DFT results

Ga₂AlP₃ (I4̄m2, tetragonal) by RPBE → calculated energy band gap 1.74 eV
lead(II) chloride (Fm3̄m, cubic), +1.5% uniaxial strain along [110] by LDA → calculated minimum direct band gap 3.522 eV [experiment: PbCl2 (Pnma): band gap = 4.86 eV (probably a direct gap, at an unstated temperature, from optical spectra, on microcrystals embedded in NaCl)]
Ru₅Pt (P6̄m2, hexagonal), +0.75% biaxial strain in the (0001) plane by PBE → density of states within about 0.2 eV of the Fermi energy 0.978 states/eV per atom, E_strain 2.745 meV atom⁻¹, mean in-plane stress (negative in compression) 4.301 GPa
Ge₂BiGaTe₅ (P3m1, trigonal), at 3 GPa by r2SCAN+rVV10 → density of states at the Fermi level 0.148 states/eV per atom
LaAgAl₃ (I4mm, tetragonal) by PBE → mean atomic volume 21.3 A^3/atom
TlInAs₂ (P4/mmm, tetragonal) by PBEsol → mean atomic volume 24.0 A^3/atom
Ba₆GeN₂Te (P6̄m2, hexagonal), +0.5% biaxial strain in the (0001) plane by HSE06@PBE → calculated minimum direct band gap 0.740 eV
WSnS₄ (P2/m, monoclinic) by r2SCAN+rVV10 → density of states within about 0.4 eV of the Fermi energy 0.333 states/eV per atom
YSc₂AlN₄ (I4/mmm, tetragonal) by PBEsol → elastic tensor component C33 438.9 GPa, elastic tensor component C44 146.8 GPa, Poisson's ratio from the Hill-averaged bulk and shear moduli 0.216, speed of sound (longitudinal, polycrystalline) 9.056 km s⁻¹, polycrystalline shear wave velocity 5.449 km s⁻¹, Debye temperature (elastic) 796.2 K
MgHgSe₂ (R3m, rhombohedral), +0.8% biaxial strain in the (0001) plane by PBE (remark: without LO-TO splitting) → maximum zone-center phonon frequency (no LO-TO splitting) 256 cm-1
Zr₂Sn₃O₁₀ (Cmmm, orthorhombic) by rigid-ion Morse (force field) → Voigt–Reuss–Hill shear modulus 116.0 GPa, VRH Young's modulus 298.0 GPa
Sn₃SiGe₄ (P4̄3m, cubic), -0.8% biaxial strain in the (001) plane by PET-MAD-S 1.6 (machine-learned potential) → mean atomic volume 26.6 A^3/atom